Computed values

Compound & Symmetry & System & Method & Remark & Result & observed \\
\hline
intermetallic Mn3Bi2 & Ibam & - & r2SCAN & - & self-consistent anisotropy field in r2SCAN 4.4 T; self-consistent magnetic hardness κ in r2SCAN 2.09; self-consistent bound on the energy product in r2SCAN 51 kJ/m³; magnetisation μ0M in r2SCAN 0.51 T & - \\
Hg3S2Cl2 & C2/m & - & r2SCAN & - & density 6.40 g/cm³; energy above competing phases 19 meV/atom; cohesive energy 1.94 eV/atom & Hg3S2Cl2 (I213): density 6.8 g/cm³ (single crystal) \\
lanthanum orthoborate & Pm-3m & - & r2SCAN & - & formation energy -2.38 eV per atom & - \\
intermetallic IrAu4Zn5 & P4/mmm & - & r2SCAN & - & bulk modulus 148 GPa & - \\
magnesium tungsten hydride MgW3H2 & C2/m & - & r2SCAN & - & volume 11.8 Å³ per atom & - \\
double perovskite cesium sodium iron chloride & Fm-3m & - & r2SCAN+U+rVV10 & - & computed least direct gap 2.33 eV & band gap 2.48 eV (cubic ordered double perovskite, single crystal, 90 K, optical absorption) \\
intermetallic LaPtAl & P21/c & - & r2SCAN & - & volume 22.8 Å³ per atom & - \\
Mn5Ge3N & P63/mcm & - & r2SCAN & - & bulk modulus 90 GPa & - \\
silver titanium vanadium selenide AgTi2VSe6 & P312 & - & r2SCAN+rVV10 & the magnetic order is undecided & net magnetic moment 0.00 μB per atom & - \\
strontium cobalt hydride SrCo2H6 & P63/mcm & - & r2SCAN & - & formation energy -0.28 eV per atom & - \\
strontium samarium beryllium oxide SrSm2BeO5 & P2221 & - & r2SCAN, harmonic & - & lowest optical phonon at Γ (negative if imaginary) by r2SCAN 15 cm⁻¹; highest phonon at Γ without the LO shift by r2SCAN 837 cm⁻¹; lowest phonon among the waves that double the cell (negative if imaginary) by r2SCAN 21 cm⁻¹; most imaginary phonon (negative, or 0 if there is none) by r2SCAN 0 cm⁻¹; top of the phonon spectrum by r2SCAN 837 cm⁻¹; mean phonon frequency by r2SCAN 338 cm⁻¹ & - \\
ruthenium rhenium chloride RuReCl6 & P-31m & - & r2SCAN+rVV10 & - & volume 23.3 Å³ per atom & - \\
calcium europium oxide Ca4EuO5 & P4/nmm & - & r2SCAN & the magnetic order is undecided & largest atomic moment 6.59 μB; magnetisation 0.57 T; size of the spin polarisation at Fermi level 97 %; lead of parallel spins over the best other order 0.0 meV per magnetic atom & - \\
Ca2TiGeO6 & R-3 & - & r2SCAN & - & electronic permittivity by r2SCAN 4.67 & - \\
SrMnO2 & Cmcm & double counting: following, kelvin: 600 & PBEsol+DMFT at 600 K & - & magnetic ions' share of the states at the poorer edge of the gap by DMFT, taken as 0 if there is no gap or a wide band sets it 0.0 % & - \\
cesium cerium mercury iodide Cs2CeHgI6 & Fm-3m & - & r2SCAN+U & - & formation energy -1.40 eV per atom & - \\
lead bismuth selenide PbBi2Se4 & R-3m & - & r2SCAN+rVV10 & - & formation energy -0.50 eV per atom & - \\
intermetallic Ti2Be & P4/mmm & - & r2SCAN+rVV10 & the magnetic order is undecided & net magnetic moment 0.00 μB per atom & - \\
La10Ru5Cl4 & C2/m & - & r2SCAN+rVV10 & - & formation energy -0.99 eV per atom & - \\
LuY2SbO6 & R3 & - & HSE06 & - & computed band gap 4.23 eV & - \\
sodium barium indium sulfide NaBa2InS4 & Ama2 & - & HSE06 & - & computed least direct gap 3.53 eV & - \\
strontium manganese palladium antimonide Sr2Mn2PdSb4 & P4mm & - & r2SCAN & - & lead of parallel spins over the best other order -236 meV per magnetic atom & - \\
Rb3SiF7 & P4/mbm & - & PBE0 & - & computed band gap 8.64 eV & - \\
thallium scandium selenide TlScSe2 & R-3m & - & HSE06 & - & computed least direct gap 2.02 eV; density 6.45 g/cm³ & - \\